Computed values

rVV10 gives GeSc₂Sb₂Te₇ (P3m1) a lowest optical phonon at the zone centre (negative if imaginary) of 18.44 cm⁻¹.

DFT (r2SCAN) predicts that Ti₂ZrHfN₄ (Cccm) has a volume of 10.7 Å³/atom.

MACE-MPA-0 (machine-learned potential) predicts that Ga₂YN₃ (Cmcm) has a lowest optical phonon at the zone centre (negative if imaginary) of -282.7 cm⁻¹.

DFT-PBE gives beta-NaFeO2-type ZnGeN₂ ((100) in-plane biaxial strain of -1%) an energy relative to the unstrained cell of 2.849 meV/atom and a mean in-plane stress, positive in tension of -3.497 GPa.

Experiment gives CsI (Pm-3m) a band gap of 6.4 eV (host lattice of activated phosphor). PBEsol+D3(BJ) gives CsCl-type CsI (Pm-3m) a theoretical smallest direct gap of 3.941 eV.

GFN1-xTB (tight binding) gives ordered Ge₀.₇₅Si₀.₂₅ (P6₃mc) ((0001) in-plane biaxial strain of -1.6%) a lowest optical phonon at the zone centre (negative if imaginary) of 42.24 cm⁻¹.

DFT-PBEsol gives Pb₂NiMnY₂ (P4̄m2) a density of 8.755 g/cm³, a mean distance to the nearest neighbour of 2.835 Å, a lattice constant a of 4.405 Å, a lattice constant c of 6.898 Å and a mean distance from the Ni site to its 12 nearest neighbours of 2.957 Å.

As measured, WMgO4 (P2/c) has a bulk modulus of 144 GPa (single crystal, high-pressure single-crystal diffraction of Macavei and Schulz). DFT-PBEsol gives WMgO₄ (Cmcm) a bulk modulus of 62 GPa.

DFT (LDA) gives In₂CuNi (P2/m) a density of states within about 0.4 eV of the Fermi level of 0.348 states/eV per atom.

DFT-PBEsol gives ordered Ta₁.₅Nb₀.₅C (P2₁/m) a volume of 13.7 Å³/atom.

DFT-PBE gives WHfN₂ (P4/mmm) (lattice parameters set to HfNbN₂ values) a density of states within about 0.2 eV of the Fermi level of 0.563 states/eV per atom and a mean Fermi velocity of 6.060 10⁵ m/s.

DFT (r2SCAN) predicts that Fe3Ni (Fm-3m) (at 12 GPa) has a density of states within about 0.2 eV of the Fermi level of 0.726 states/eV per atom, a mean Fermi velocity of 3.303 10⁵ m/s, a spin polarisation near the Fermi level of -65.13 % and a largest spin moment on one atom of 2.871 μB.

Measurements on CdS (sphalerite, F-43m) find a band gap of 2.42 eV (298 K). DFT (r2SCAN) gives CdS (P6₃mc) a theoretical smallest direct gap of 1.604 eV.

DFT-PBEsol predicts that InScB₂O₆ (R3̄) ([11̄00] axis strained uniaxially by +2.4%) has a volume of 10.3 Å³/atom.

DFT-PBEsol gives PdCo₄Mn₅ (P4/mmm) a formation energy of 0.02 eV/atom.

GW (G₀W₀@PBE) gives SnCO4 (I-4) a theoretical band gap of 4.64 eV.

DFT-PBEsol predicts that NiFe₃O (Pm3̄m) (lattice parameters set to Fe₃NiN values) has a mean distance to the nearest neighbour of 2.009 Å and a mean distance from the O site to its 6 nearest neighbours of 1.856 Å.

PBE+U gives W₃Ni₄FeO₁₆ (C2) a volume of 10.9 Å³/atom.

DFT-PBEsol gives MgGeSb2 (Pna21) (-0.5% biaxial strain in the (001) plane) an electron effective mass of 0.34 m_e.

DFT (LDA) predicts that In₂O₃ (Pbcn) (remark: doubtful) has a hole mass (harmonic mean over directions) of 2.123 m_e.

DFT-PBE gives Ru3Ni3P4 (Pmm2) (-1.6% uniaxial strain along [001]) a magnetic moment of 0.05 μB/atom.

DFT-PBE predicts that PtHfSi (F4̄3m) (lattice parameters set to TiPtSi values) has a lowest optical phonon at the zone centre (negative if imaginary) of 212.6 cm⁻¹, a mean electronic relative permittivity of 14.63, a long-wavelength refractive index (mean over directions) of 3.825 and a birefringence (extraordinary less ordinary index) of 0.000.

SevenNet-0 (machine-learned potential) predicts that WPBr (P6̄m2) (remark: doubtful: it includes the strain energy of another functional's geometry) has a formation energy of -0.11 eV/atom.

r2SCAN+D4 gives BiBaO₂Cl (Cmcm) a hole mass (harmonic mean over directions) of 2.699 m_e.

rigid-ion Morse (force field) gives SnGeSi₂O₈ (Pm) ((001) in-plane biaxial strain of +2%) a volume of 9.7 Å³/atom.

PET-OMat-S (machine-learned potential) predicts that SnPt₂Co₂Sb (R3m) has a formation energy of -0.03 eV/atom.

DFT (r2SCAN) gives TaLaO₄ (P4̄m2) a formation energy of -3.14 eV/atom.

LAK gives a freestanding sheet of Bi₅SbS₉ (both in-plane lattice constants changed by +2%) an ionization potential of 6.51 eV.

AM05 predicts that Zn2GeHfO6 (R3) (+1.6% biaxial strain in the (0001) plane) has a volume of 10.9 Å³/atom.

PBE+D3(BJ) gives Al₄TeSe₂S (P3m1) a bulk modulus of 30 GPa.

Experiment gives TiZrBa2O6 (alloy, Pm-3m) a band gap of 3.3 eV (diffuse reflectance). DFT-PBE predicts that TiZrBa₂O₆ (Fm3̄m) has a theoretical band gap of 2.33 eV.

DFT-PBE predicts that InFe₃O₆ (R3) (lattice parameters set to Fe₃GaO₆ values) has a mean distance to the nearest neighbour of 1.921 Å and a mean distance from the In site to its 6 nearest neighbours of 2.165 Å.